compound & symmetry & system & functional & remark & result & measured \\
\hline
Zr2PdGe2 & C2/m & Sn substituting for Ge (next to 1 Ge, 3 Pd and 5 Zr), 1 in 12 & PBEsol & - & substitution energy 1.0 eV & - \\
Pb4CdS3Se2 & R3m & (11-20) surface, 6.2 Å film & EV93 & doubtful: the cell's symmetry or starting geometry may have kept it from a lower structure & calculated smallest direct gap 1.079 eV & - \\
Se$_{2}$Zr & Pca2$_{1}$, orthorhombic & - & PET-OMat-S (machine-learned potential) & - & volume 24 Å³/atom & - \\
AgAl$_{4}$Co$_{4}$Cu$_{3}$Ni$_{4}$ & Immm, orthorhombic & - & MACE-MPA-0 (machine-learned potential) & - & volume 12 Å³/atom & - \\
FrLi2As & Pmmn & (010) surface, 7.0 Å film & r2SCAN & - & electron affinity 1.8 eV & - \\
As$_{2}$P$_{3}$Ta$_{5}$ & P-6m2, hexagonal & boron-for-phosphorus substitution (B$_\text{P}$) (site 2 of 2), 1 in 9 & PBEsol & - & density of states within about 0.4 eV of the Fermi level 0.391 states/eV per atom & - \\
AlAu$_{2}$ & Fm-3m, cubic & (110)-oriented surface, 17.0 Å film & PET-OMAD-S (machine-learned potential) & - & surface energy 0.9 J/m2 & - \\
Ta3Te4 & P63/m & (0001) surface, 3.6 Å film & r2SCAN & - & calculated band gap 0.0 eV & - \\
CoPdRh$_{2}$Sc$_{4}$ & R-3m, rhombohedral & neutral boron interstitial defect (B$_\text{i}$), 32-atom cell & r2SCAN & doubtful: a missing or small moment may come from starting with too little spin, or none & density of states within about 0.4 eV of the Fermi level 0.577 states/eV per atom & - \\
Cl$_{12}$CoSc$_{7}$ & R-3, rhombohedral & zirconium-for-scandium substitution (Zr$_\text{Sc}$) (next to 5 Cl and 1 Co), 1 in 14 & r²SCAN+rVV10 & - & net spin moment of the cell 1 μB; largest spin moment on one atom 0.456 μB & - \\
Cr3Au5 & Cmmm & - & r2SCAN & not the ground state & calculated band gap 0.0 eV & - \\
DyFe4Si2 & P42/mnm & - & PBEsol & - & lattice constant a 6.953 Å; lattice constant c 3.706 Å; density 8.194 g/cm³; mean distance to the nearest neighbour 2.394 Å; shortest distance between two atoms 2.331 Å & a = 7.169 Å (single crystal, single-crystal X-ray diffraction) \\
CrTi2Ge2 & P4/mbm & W substituting for Ti, 1 in 12 & PBEsol & - & substitution energy 1.8 eV & - \\
HgP$_{2}$ & Cm, monoclinic & tellurium-for-phosphorus substitution (Te$_\text{P}$) (site 2 of 2), 1 in 24 & r²SCAN+D3(BJ) & - & substitution energy 1.3 eV & - \\
Al$_{3}$Cu$_{2}$Ir$_{2}$Ni & Cmm2, orthorhombic & - & r2SCAN & - & lattice constant a 5.195 Å; lattice constant b 7.618 Å; lattice constant c 5.228 Å & - \\
Fe9Al15O32 & C2/m & - & r²SCAN+rVV10 & not the ground state & density of states within about 0.4 eV of the Fermi level 0.209 states/eV per atom; spin polarisation near the Fermi level -99.99 %; largest spin moment on one atom 3.647 μB & - \\
AlBN2 & P-4m2 & neutral N vacancy (next to 4 Al), 32-atom cell, from the pure elements & MS1 & doubtful: it includes the strain energy of another functional's geometry & defect formation energy 4.9 eV & - \\
In4GaAs2Sb3 & Imm2 & (010) surface, 8.9 Å film & LDA & - & calculated band gap 0.3 eV & - \\
FeNi$_{5}$ & Cmmm, orthorhombic & (010)-oriented surface, 20.8 Å film & HSE06 & doubtful: it includes the strain energy of another functional's geometry & surface energy 2.0 J/m2 & - \\
HfTiN & P3m1 & (11-20) surface, 6.2 Å film & HSE06 & - & work function 3.1 eV & - \\
Pt$_{2}$ScSi$_{2}$ & P4/nmm, tetragonal & (100)-oriented surface, 7.7 Å film & HSE06 & - & density of states within about 0.2 eV of the Fermi level 0.494 states/eV per atom & - \\
Al$_{2}$GaHf & I4/mmm, tetragonal & cadmium-for-aluminum substitution (Cd$_\text{Al}$), 1 in 18 & r2SCAN & - & substitution energy 1.0 eV & - \\
PtSe$_{3}$TeV & Pm, monoclinic & - & TM & doubtful: it includes the strain energy of another functional's geometry & energy of formation -0.5 eV/atom & - \\
Cs2UO4 & I4/mmm & (100) surface, 8.7 Å film & HSE06 & - & calculated band gap 3.4 eV & - \\
Cl$_{5}$Cs$_{2}$Tl$_{3}$ & C2/m, monoclinic & (100)-oriented surface, 13.3 Å film & LDA & - & electron affinity 2.3 eV & - \\
SSc$_{5}$Se$_{4}$ & I4/m, tetragonal & - & HISS+SOC & - & density of states within about 0.2 eV of the Fermi level 0.284 states/eV per atom & - \\
Ni2In3 & P-3m1 & Nb substituting for Ni, 1 in 12 & AM05 & doubtful: it includes the strain energy of another functional's geometry & substitution energy 1.9 eV & - \\
BaMgS2 & Pmmn & - & PET-OMat-S (machine-learned potential) & without LO-TO splitting & top optical phonon 336 cm-1 & - \\
In$_{3}$S$_{6}$Sc & P2$_{1}$/m, monoclinic & - & HISS & doubtful & mean electron mass 0.23 m_e & - \\
AgInMgSe$_{3}$ & Cm, monoclinic & (010)-oriented surface, 8.5 Å film & TASK & - & ionization energy 5.9 eV & - \\
Fe$_{2}$LaSi & R-3m, rhombohedral & - & PET-OMat-S (machine-learned potential) & - & energy of formation -0.4 eV/atom & - \\
Fe$_{4}$Mn$_{8}$Y & I4/mmm, tetragonal & neutral vacant manganese site (Va$_\text{Mn}$) (10-fold site), 26-atom cell & r2SCAN & - & mean outward shift of the defect site's first shell of neighbours -0.020 Å; largest shift of a host atom 0.136 Å & - \\